| Crystal | Space group | measured | Functional | Result |
|---|---|---|---|---|
| Y<sub>3</sub>Rh<sub>4</sub>In<sub>7</sub> | C2/m, No. 12 | - | r2SCAN meta-GGA | Y 4d PDOS at E<sub>F</sub> (states/eV/Y atom) 0.57; Rh 4d PDOS at E<sub>F</sub> (states/eV/Rh atom) 0.51; In 5s PDOS at E<sub>F</sub> (states/eV/In atom) 0.043; In 5p PDOS at E<sub>F</sub> (states/eV/In atom) 0.35 |
| CsK2At3 | P-3m1 | - | r2SCAN+rVV10 | ⟨V<sub>Bader</sub>⟩(Cs) 42.4 Å³; ⟨V<sub>Bader</sub>⟩(K) 23.8 Å³; ⟨V<sub>Bader</sub>⟩(At) 69.8 Å³ |
| Sr2Pd4AsP3 | P-4m2 | - | r2SCAN meta-GGA | unscreened intraband plasma energy 4.09 eV; minimum Drude plasma frequency over polarization directions 2.54 eV; ħω of the lowest plasmon 15.07 eV; plasmonic quality factor −ε<sub>1</sub>/ε<sub>2</sub> at 633 nm 0.85; fraction of incident sunlight absorbed by an opaque specimen 39 %; visible light transmittance of a 10 nm film 50 % |
| YFeF<sub>6</sub> | Fm-3m, No. 225 | - | r2SCAN+U | mean atoms-in-molecules (AIM) charge on Y 2.44 e; mean atoms-in-molecules (AIM) charge on Fe 2.20 e; mean atoms-in-molecules (AIM) charge on F -0.77 e |
| CoPd3Au | Cm | - | HSE06 hybrid DFT | computed band gap 0.0 eV |
| Cs<sub>2</sub>Tl<sub>2</sub>Te<sub>2</sub>Se | C2/m, No. 12 | - | r2SCAN+rVV10 | Tl 6s PDOS at E<sub>F</sub> (states/eV/Tl atom) 0.065; Tl 6p PDOS at E<sub>F</sub> (states/eV/Tl atom) 0.021; Te 5s PDOS at E<sub>F</sub> (states/eV/Te atom) 0.002; Te 5p PDOS at E<sub>F</sub> (states/eV/Te atom) 0.16; Se 4p PDOS at E<sub>F</sub> (states/eV/Se atom) 0.019 |
| C15H12ClNO2 | C2 | - | r2SCAN+rVV10 | ΔH<sub>f</sub> -0.1 eV/atom |
| Sc<sub>3</sub>Pd<sub>2</sub>Al<sub>9</sub> | Immm, No. 71 | - | r2SCAN meta-GGA | V<sub>zz</sub> at the Pd nucleus -5.00 ×10²¹ V/m²; asymmetry parameter of the electric field gradient at Pd 0.78; magnitude of e²qQ/h at the Pd site 79.8 MHz; highest pure quadrupole resonance frequency of palladium 21.9 MHz |
| Ti<sub>8</sub>Ga<sub>4</sub>C<sub>3</sub>N | P-3m1, No. 164 | - | r2SCAN meta-GGA | closest Ti–N contact distance 2.09 Å; closest Ti–C contact distance 2.10 Å; closest Ti–Ga contact distance 2.79 Å |
| K5AgO2S | P4/mmm | - | r2SCAN+rVV10 | ⟨V<sub>Bader</sub>⟩(K) 21.8 Å³; ⟨V<sub>Bader</sub>⟩(Ag) 38.8 Å³; ⟨V<sub>Bader</sub>⟩(O) 16.8 Å³; ⟨V<sub>Bader</sub>⟩(S) 46.0 Å³ |
| Ca<sub>5</sub>Au<sub>10</sub>Cd<sub>2</sub> | Cmce, No. 64 | - | r2SCAN meta-GGA | DOS at the Fermi level (SOC included) 0.25 per eV per atom |
| SrCuN | P4<sub>2</sub>/mmc, No. 131 | SrCuN (Pnma): volume = 17.92 Å³/atom (diffraction) | r2SCAN meta-GGA | average volume per atom 17 Å³ per atom |
| YRh2Zn10 | Fmmm | - | r2SCAN meta-GGA | DOS(E<sub>F</sub>) 0.43 per eV per atom |
| K<sub>4</sub>HfS<sub>4</sub> | P-1, No. 2 | - | r2SCAN+rVV10 | electron effective mass along a direction 19° from [1−1−1] 0.50 m_0; electron effective mass along a direction 9° from [110] 0.59 m_0; electron effective mass along a direction 5° from [1−11] 0.67 m_0 |
| RbYMnWO<sub>6</sub> | P2<sub>1</sub>, No. 4 | - | r2SCAN+U | b-axis hole mass m<sub>h</sub>,b 1.8 m_0 |
| Sr2NiSbN | P4/mmm | - | r2SCAN meta-GGA | V<sub>zz</sub> at the N nucleus -3.85 ×10²¹ V/m²; asymmetry parameter of the electric field gradient at N 0.00; magnitude of e²qQ/h at the N site 1.90 MHz; highest pure quadrupole resonance frequency of nitrogen 1.43 MHz |
| Ba4Sr4Mg | I4/m | - | r2SCAN meta-GGA | compression modulus 10 GPa |
| B2 HfCo | Pm-3m | - | r2SCAN meta-GGA | C11 270 GPa; C12 92.3 GPa; C44 83.3 GPa |
| Y<sub>3</sub>RhPd<sub>2</sub> | P4/mmm, No. 123 | - | r2SCAN meta-GGA | average volume per atom 21 Å³ per atom |
| Cu<sub>2</sub>In<sub>2</sub>O<sub>5</sub> | Pna2<sub>1</sub>, No. 33 | - | r2SCAN meta-GGA | mean atoms-in-molecules (AIM) charge on Cu 1.13 e; mean atoms-in-molecules (AIM) charge on In 1.96 e; mean atoms-in-molecules (AIM) charge on O -1.24 e |
| Y<sub>2</sub>Cu<sub>4</sub>Ga<sub>3</sub>Si | P-4m2, No. 115 | - | r2SCAN meta-GGA | average volume per atom 16 Å³ per atom |
| LaNiRh | P-6m2 | - | r2SCAN meta-GGA | real relative permittivity (n² − k²) at 633 nm 2.8; ε″(633 nm) 28 |
| MgGa<sub>3</sub> | Pm-3m, No. 221 | - | r2SCAN meta-GGA | ⟨V<sub>Bader</sub>⟩(Mg) 6.2 Å³; ⟨V<sub>Bader</sub>⟩(Ga) 21.6 Å³ |
| antiperovskite La<sub>3</sub>InO | Pm-3m, No. 221 | - | r2SCAN+rVV10 | magnetization M 0.0 μ_B/atom |